Calculations on a (101̄0) slab of L11 NiCu (3.5 Å thick layer) with LDA yield a calculated band gap of 0.00 eV.
With HSE06@PBE, we obtain for the (010) surface of GeSi2N4 [P21/m] (7.4 Å film) a calculated band gap of 2.34 eV.
With TPSS, we obtain for delta-zirconium(II) hydride [Fm3̄m] a calculated band gap of 0.00 eV.
With PBEsol, we obtain for the (100) surface of WReCo2P2 [Pmn21] (3.8 Å film) a calculated band gap of 0.00 eV.
With HSE06@PBE, we obtain for Al₃InO₆ [Pc] a calculated band gap of 4.96 eV.
Calculations on GaTe [R3m] with r²SCAN+rVV10 yield a calculated band gap of 0.31 eV. In experiments on GaTe (layered, C2/m), the band gap is 1.8 eV (0 K).
Calculations on a (112̄0) slab of Ga₂AlSb₃ [P3m1] (6.6 Å thick layer) with LDA (remark: doubtful: the gap is so narrow that the bands may be crossed or inverted) yield a calculated band gap of 0.10 eV.
With PBE+D4, we obtain for the (110) surface of β-SrSi2 [I41/amd] (4.7 Å film) a calculated band gap of 0.00 eV. Experiment gives bulk SrSi2 (SrSi2 type, P4332) a band gap of 0.04 eV (thermal gap from carrier density at 180-300 K, Hall carrier density).
Calculations on a (112̄0) slab of ferroelectric lithium metaniobate [R3c] (5.2 Å thick layer) with HSE06@PBE yield a calculated band gap of 5.44 eV. In the lab, bulk LiNbO3 (R3c) shows an optical gap of 3.81 eV (optical absorption).
Calculations on a sheet of BiSc₃Se₂Te₄ with HSE06 yield a calculated band gap of 1.42 eV.
With PBEsol, we obtain for Mg₃ZnSSeTe₂ [Pm] a calculated band gap of 1.23 eV.
With LDA, we obtain for a sheet of alpha-divanadium pentoxide (2-layer-thick film) a calculated band gap of 1.85 eV. Experimentally, bulk V2O5 (Pmmn) has a band gap of 2.2 eV (indirect).
Calculations on the (001) surface of MgZnO2 [I41/amd] (6.4 Å film) with PBE0@PBE yield a calculated band gap of 3.76 eV. In the lab, Mg0.5Zn0.5O (alloy) shows a band gap of 4.5 eV (film, metastable solid solution).
Calculations on a (100) slab of KHg₂ [Imma] (7.6 Å thick layer) with PBEsol yield a calculated band gap of 0.00 eV. In experiments on bulk KHg2 (Imma), the band gap is 0 eV (a metal, no gap).
With LDA, we obtain for a sheet of BiSbTe₂Se [R3m] (2-layer-thick film) a calculated band gap of 0.42 eV.
Calculations on anti-K2NiF4-type Ca₄As₂O with PBEsol yield a calculated band gap of 1.10 eV.
With PBE, we obtain for FeNiB₂ [Pmc2₁] a calculated band gap of 0.00 eV.
Calculations on a (110) film of Pt2CdZn (about 8 Å thick, with In for the outermost Cd) with LDA yield a calculated band gap of 0.00 eV.
Calculations on Si₅GeN₈ [I4̄] with HSE06@PBE yield a calculated band gap of 5.16 eV.
With revPBE, we obtain for 3C-carborundum a calculated band gap of 1.37 eV. Measurements on it find a band gap of 2.39 eV (3C).
Calculations on a (112̄0) slab of Nb₄C₂PS [P6̄m2] (6.6 Å thick layer) with r2SCAN yield a calculated band gap of 0.00 eV.
Calculations on the (001) surface of rock-salt PbTe [Fm-3m] (9.8 Å film) with HSE06 yield a calculated band gap of 1.32 eV. As measured, bulk PbTe (Fm-3m) has a band gap of 0.3 eV (298 K).
With r²SCAN+rVV10, we obtain for a sheet of Sb₄SeTe₅ [C2/m] (2-layer-thick film) a calculated band gap of 0.47 eV.
With PBE+D3(BJ), we obtain for a sheet of Ga₆Te₅Se a calculated band gap of 1.53 eV.
With HSE06@PBE, we obtain for a sheet of Ge₂SSe [Pmc2₁] (3-layer-thick film) a calculated band gap of 1.49 eV. Experiment gives bulk Ge2SSe (alloy, Pnma) a band gap of 1.38 eV (polarised absorption and photoreflectance).
With LDA, we obtain for a (110) slab of FeNiB [Fmmm] (3.6 Å thick layer) a calculated band gap of 0.00 eV.
With PBEsol, we obtain for Y2TaNbO8 [P2] a calculated band gap of 3.55 eV.
With PBE+D3, we obtain for a (110) slab of lithium hydride (LiH) [Fm3̄m] (5.6 Å thick layer) a calculated band gap of 3.31 eV.
With WC, we obtain for a (0001) slab of Cu₃Sn [P6₃/mmc] (8.6 Å thick layer) a calculated band gap of 0.00 eV. As measured, bulk Cu3Sn (phase not stated) has a band gap of 0 eV (a metal, no gap).
Calculations on a (100) slab of CdBiS₂Br [C2/m] (13.2 Å thick layer) with revPBE yield a calculated band gap of 0.82 eV.
Calculations on a (112̄0) slab of 2H-SiGe (5.9 Å film with H-terminated surfaces) with HSE06@PBE yield a calculated band gap of 2.83 eV. When Si0.5Ge0.5 (alloy, amorphous) is measured, the optical gap is 1.45 eV (film, hydrogenated a-Si,Ge:H, about 50 at.% Ge, glow discharge, Tauc plot).
Calculations on titanium(IV) oxide (TiO₂) [Pnma] with PBEsol yield a calculated band gap of 3.11 eV. In the lab, TiO2 (phase not stated) shows a band gap of 3.05 eV (at T above 800 K).